| compound | space group | system | theory | remark | result | experiment |
|---|---|---|---|---|---|---|
| MgZn7O8 | Pm | - | r2SCAN meta-GGA | - | calculated max. energy gap near E_F 1.436 eV; calculated energy gap between occupied and unoccupied states 1.436 eV | - |
| PtSeTe (11-20) | P3m1 | 9.8 Å film | r2SCAN meta-GGA | - | near-Fermi-level density of states (DOS, window half-width ≈ 0.2 eV) 0.257 states/eV per atom | - |
| Ga8Se5S3 | P3m1 | - | DFT-LDA | doubtful: it includes the strain energy of another functional's geometry | ΔE_f -0.60 eV/atom | - |
| ThPdSn | F-43m | As replacing Sn, 12.5% As | r2SCAN meta-GGA | - | a-axis lattice constant 6.755 Å; average nearest-neighbor distance at the 4-coordinate dopant site 2.993 Å; volume change per atom -1.086 % | - |
| fluorite-type strontium fluoride | - | neutral H at an interstitial site, 24-atom cell, F-rich | SevenNet-l3i5 (machine-learned potential) | - | energy of formation 2.39 eV | - |
| trigonal tellurium (10-11) | P3_121 | 14.8 Å film | PBE+D3(BJ) | doubtful: it includes the strain energy of another functional's geometry | γ_surf 0.78 J m-2 | - |
| PtNiTe2 | R3m | - | GGA-PBEsol | - | near-Fermi-level density of states (DOS, window half-width ≈ 0.2 eV) 0.533 states/eV per atom; mean Fermi speed 6.709 10⁵ m/s | - |
| FeCo8S8 | Fm-3m | - | PET-OMat-S (machine-learned potential) | - | atomic volume 13.9 A^3/atom | - |
| Mg4ZnO5 (1 1 0) | C2/m | 8.5 Å film | GGA-PBEsol | - | ionization potential (IP) 5.05 eV | - |
| NbWS2Se2 | P-6m2 | Br replacing Se, 25% Br | GGA-PBEsol | - | near-Fermi-level density of states (DOS, window half-width ≈ 0.4 eV) 0.232 states/eV per atom | - |
| CdSiO3 | Cm | - | MACE-MPA-0 (machine-learned potential) | - | atomic volume 11.7 A^3/atom | CdSiO3 (P21/c): volume 12.62 Å³/atom (293 K, diffraction) |
| LiCuPb (11-20) | P6_3/mmc | 7.0 Å film | GGA-PBE | - | work function Φ 4.07 eV | - |
| rhombohedral indium oxide (0001) | - | 9.7 Å film | GGA-PBE | - | ionization potential (IP) 6.64 eV | In2O3 (Ia-3): ionisation energy 8.15 eV |
| 3R-tantalum disulfide | R3m | sheet, 1 layer | rSCAN | - | work function Φ 6.08 eV | TaS2 (P63/mmc): work function 5.6 eV |
| Cu | Fm-3m | (111) surface, 4.2 Å film | MEAM (force field) | - | γ_surf 1.15 J m-2 | Cu (Fm-3m): mean surface energy 1.725 J/m² (crystal-vapor) |
| Mo3SSe3Te2 | - | neutral vacant Se site (site 2 of 3) in a sheet, 27-atom cell | HSE06@PBE | doubtful | EA 3.80 eV | - |
| TaNb3O8 | Cmmm | - | GGA-PBE | - | near-Fermi-level density of states (DOS, window half-width ≈ 0.4 eV) 0.484 states/eV per atom | - |
| ZnSnSb2 | I-42d | In substituting for Sn, 1 in 8 | GGA-PBEsol | - | a-axis lattice constant 6.258 Å; c 12.64 Å; average nearest-neighbor distance at the 4-coordinate dopant site 2.805 Å; volume change per atom -0.489 % | - |
| Si2CGe | P3m1 | As substituting for C, 1 in 9 | GGA-PBE | - | near-Fermi-level density of states (DOS, window half-width ≈ 0.4 eV) 0.220 states/eV per atom | - |
| tetragonal barium metaplumbate | - | - | GGA-PBEsol | - | atomic volume 15.6 A^3/atom | BaPbO3 (C2/m): volume 15.47 Å³/atom (diffraction) |
| Cd2SSe (11-20) | P3m1 | 4.3 Å film | GGA-PBE | - | γ_surf 0.22 J m-2 | - |
| GaBAsSb (11-20) | R3m | 7.6 Å film | DFT-LDA | - | calculated smallest valence-to-conduction band gap at the same k-point 0.898 eV | - |
| Ce2Al2GeSi | Imm2 | - | PET-OMat-S (machine-learned potential) | - | atomic volume 21.8 A^3/atom | - |
| Zn3SO2 (1 1 0) | Cmc2_1 | 5.1 Å film | r2SCAN meta-GGA | - | ionization potential (IP) 6.51 eV | - |
| thorium disilicide | I4_1/amd | neutral vacant Th site, 30-atom cell | r2SCAN meta-GGA | - | near-Fermi-level density of states (DOS, window half-width ≈ 0.4 eV) 0.609 states/eV per atom | - |
| Sn2Si3C5 | Cm | neutral vacant Sn site (site 1 of 2), 30-atom cell | GGA-PBE | - | total spin magnetic moment of the cell 2 μB; highest spin magnetic moment among all atomic sites 0.357 μB | - |
| NiAs2O4 | P42/mbc | Sn substituting for As, 1 in 8 | GGA-PBEsol | - | c 5.698 Å; average nearest-neighbor distance at the 3-coordinate dopant site 2.124 Å; volume change per atom -0.280 % | - |
| Mo4TeSeS6 | - | sheet | GLLB-SC | - | harmonic average of the effective mass of holes over crystal directions 0.620 m_e | - |
| LiCrRu2 | Fm-3m | (110) surface, 6.2 Å film | DFT-LDA | doubtful: it includes the strain energy of another functional's geometry | γ_surf 2.54 J m-2 | - |
| rock-salt ZrN | Fm-3m | neutral Zr vacancy, 54-atom cell | optB88-vdW | - | near-Fermi-level density of states (DOS, window half-width ≈ 0.4 eV) 0.279 states/eV per atom | - |
| HfLiGa (11-20) | P-6m2 | 4.4 Å film | GGA-PBE | - | work function Φ 3.48 eV | - |
| LiCd | - | (111) film, about 8 Å thick, with Zn for the outermost Cd | GGA-PBE | - | work function Φ 2.67 eV | - |